DFT results

Crystal & Symmetry & System & expt. & Method & Remark & E_vac − E_CBM [eV] \\
\hline
Mo₂SSe₂Te & P2₁/m & isolated sheet, number of layers: 1 & - & DFT (r2SCAN) & doubtful & 3.82 \\
lonsdaleite (carbon) & P6₃/mmc & (101̄0) facet, 8.7 Å thick hydrogen-passivated film & - & PBE+D3(BJ) & - & 0.90 \\
Si₂CN₄ & Aea2 & (1 0 0) facet, film 11.1 angstroms in thickness & - & PBE+D3 & - & 3.05 \\
alpha-SnSe & Pnma & sheet, 1 layer & SnSe (orthorhombic (GeS-type, Pnma)): electron affinity 4.03 eV ((100) face, photoemission plus optical absorption) & rev-vdW-DF2 & doubtful: the k-points may have missed a band edge, or a crossing of bands & 3.50 \\
Sc₆Se₃Te₄S₂ & - & isolated sheet & - & HSE03 & doubtful & 4.53 \\
silver hydrogen difluoride & R3̄m & (101̄0) facet, film 8.9 angstroms in thickness & - & DFT (r2SCAN) & - & 5.45 \\
B1 sodium fluoride & - & (0 0 1) facet, film 7.0 angstroms in thickness & - & rSCAN & - & 0.81 \\
BaSrCl4 & P4/mmm & (101) surface, 16.3 Å film & - & PBEsol+D3 & - & 1.48 \\
WMoO6 & Pmc21 & sheet, 1 layer & - & LAK & doubtful & 7.71 \\
cadmium(II) telluride & - & (1 1 0) facet, film 11.5 angstroms in thickness & CdTe (F-43m): electron affinity 4.28 eV & DFT (PBE) & - & 3.67 \\
Sb₂SSeTe & R3m & isolated sheet, 2 ML & - & r2SCAN+D4 & doubtful & 4.45 \\
GaTeCl & - & Sn-on-Ga substitution in a sheet, 1 out of 12 & - & DFT (r2SCAN) & - & 5.11 \\
Al5PAs3Sb & R3m & (11-20) surface, 6.1 Å film & - & DFT-LDA & - & 5.03 \\
GeCr₂SiSe₆ & - & isolated sheet & - & DFT (PBE) & - & 4.73 \\
BiSbTe3 & P2/m & sheet, 1 layer & - & r2SCAN+D4 & - & 4.15 \\
α-germanium(II) selenide & - & isolated sheet, 2 ML & GeSe (Pnma): electron affinity 4.27 eV (ionisation energy less the band gap) & HSE06@PBE & - & 3.33 \\
BaCl2 & - & (10-10) film, about 14 Å thick, with I for the outermost Cl & - & HSE06@PBE & - & 2.46 \\
ordered Ga₀.₅Al₀.₅P & P4̄m2 & (1 0 0) facet, film 17.3 angstroms in thickness & - & HSE06@PBE & - & 4.16 \\
zinc blende Sn₀.₅Ge₀.₅ & - & (1 1 0) facet, 6.6 Å thick hydrogen-passivated film & - & DFT (PBE) & - & 3.81 \\
BeZn₂SSe₂ & P3m1 & (112̄0) facet, film 5.7 angstroms in thickness & - & DFT (r2SCAN) & - & 3.62 \\
GaAlO₃ & - & (100)-oriented film, approximately 12 Å thick, indexed in the unit cell of the ordered structure & - & DFT (r2SCAN) & - & 3.54 \\
Sr3P4 & Fdd2 & (010) surface, 12.9 Å film & - & PBE+D3(BJ) & - & 2.29 \\
alpha-HAlO₂ & - & (0 1 0) facet, film 7.1 angstroms in thickness & - & DFT (PBE) & - & 2.59 \\
Si₂CGe & Cm & (0 1 0) facet, film 3.4 angstroms in thickness & - & DFT (PBE) & - & 4.02 \\
Ge₂Sb₄Se₃Te₅ & - & neutral Te vacancy defect (site 1 of 5) in a sheet, supercell size: 28 atoms & - & DFT-LDA & doubtful & 5.39 \\
ordered Hf₀.₅Ti₀.₅Se₂ & I4₁/amd & (1 1 0) facet, film 12.5 angstroms in thickness & - & DFT (PBEsol) & - & 5.15 \\
rhombohedral indium(II) selenide & - & isolated sheet, 2 ML & InSe (layered, R3m): electron affinity 4.45 eV (few layers) & PBE+D3(BJ) & - & 4.60 \\
ZrPtS₂Se₂ & Pm & isolated sheet, 2 ML & - & DFT-LDA & doubtful & 5.69 \\
GeCr₂SiTe₆ & R3 & isolated sheet, 2 ML & - & HSEsol & - & 4.33 \\
ditantalum pentoxide & Cmmm & (0 1 0) facet, film 6.6 angstroms in thickness & Ta2O5 (phase not stated): electron affinity 3.3 eV & DFT (PBEsol) & - & 3.86 \\
NaLiAl₂Se₄ & C222₁ & (1 1 0) facet, film 13.2 angstroms in thickness & - & DFT (PBEsol) & - & 3.11 \\
α-quartz GeO2 & P3221 & (0001) surface, 9.5 Å film & - & DFT (PBE) & - & 4.87 \\